Computed values

crystal  symmetry  system  theory  remark  result  experimental value
ordered InSe0.5S0.5  -  sheet  PBE+D3  without LO-TO splitting  highest Γ-point phonon frequency 267 cm⁻¹  -
orthorhombic Cd2SnO4  Pbam  -  DFT (PBE)  -  atomic volume 13.1 A^3/atom  volume = 12.51 Å³/atom (diffraction)